Calculated properties

Compound  Space group  Case  Functional  Remark  Result  measured
BaSrSi  F$\bar{4}$3m  -  r2SCAN meta-GGA  -  bulk elastic modulus 26 GPa  -
ZnPdCu$_{2}$  P4/mmm  -  SOGGA  doubtful: the cell and its end members may not have kept one structure  mixing enthalpy with respect to Pm$\bar{3}$m PdCu and Pm$\bar{3}$m ZnCu -164.3 meV/atom  -
PbBi$_{2}$HfO$_{6}$  R3  -  GGA-PBEsol  -  static dielectric constant κ 45.0  -
ordered InP$_{0.8}$Sb$_{0.2}$  Imm2  -  PET-MAD-S 1.6 (machine-learned potential)  -  G$_{H}$ 27.85 GPa; VRH Young's modulus 72.26 GPa; ν$_{VRH}$ 0.297; empirically predicted hardness H$_{V}$ 4.206 GPa; isotropic aggregate V$_{P}$ 4.400 km/s; transverse acoustic velocity v$_{T}$ in polycrystalline form 2.365 km/s  -
Ca$_{2}$TaNO$_{3}$  Cmcm  -  r2SCAN meta-GGA  -  softest optical mode frequency at q = 0 (negative if unstable) -159.8 cm⁻¹  -
HfRuTiSi$_{2}$  I$\bar{4}$m2  -  GGA-PBEsol  -  formation energy per atom -0.70 eV/atom  -
SrCuInSe3  P21/m  -  GGA-PBEsol  -  G$_{H}$ 25.37 GPa; VRH Young's modulus 64.64 GPa; ν$_{VRH}$ 0.274; isotropic aggregate V$_{P}$ 3.743 km/s; transverse acoustic velocity v$_{T}$ in polycrystalline form 2.089 km/s  -
CuCo5  P-62m  -  EAM (force field)  -  softest optical mode frequency at q = 0 (negative if unstable) 129.8 cm⁻¹  -
Ag$_{2}$In$_{2}$Se$_{3}$Te  C2  -  GGA-PBEsol  without LO-TO splitting  highest phonon wavenumber at q = 0 (without LO–TO splitting) 200 cm⁻¹  -
BeHgS$_{2}$  Cm  -  GGA-PBEsol  -  formation energy per atom -0.60 eV/atom  -
Al₂As₂GaInSb₂  Cm  -  OFR2  -  calculated VBM–CBM gap 0.00 eV  -
Ga$_{2}$SSe$_{2}$  Imm2  -  HSE06 hybrid DFT  -  cell volume per atom 24.6 Å^3/atom  -
Sr$_{4}$ZnTl  P4/mmm  -  AM05  -  formation energy per atom -0.21 eV/atom  -
ThSi2-type YSi2  I41/amd  +3% biaxial strain in the (110) plane  optB88-vdW  -  cell volume per atom 20.3 Å^3/atom  unstrained YSi2 (P6/mmm): volume = 17.53 Å³/atom (diffraction)
ordered GaP$_{0.5}$As$_{0.5}$  Pmn2$_{1}$  -  HISS  -  calculated smallest valence-to-conduction band gap at the same k-point 2.331 eV  GaP0.5As0.5 (alloy, F-43m): smallest direct gap = 2.04 eV (polycrystal, 1e+17 carriers per cm³, 300 K, electroreflectance)
Hf$_{4}$PtPd  P4/mmm  uniaxial strain ∥ [001]: +2.4%  r2SCAN meta-GGA  -  N(E) within ~0.2 eV of E$_{F}$ 0.568 states/eV per atom; stress along the uniaxial loading direction (positive for tension) 1.782 GPa  -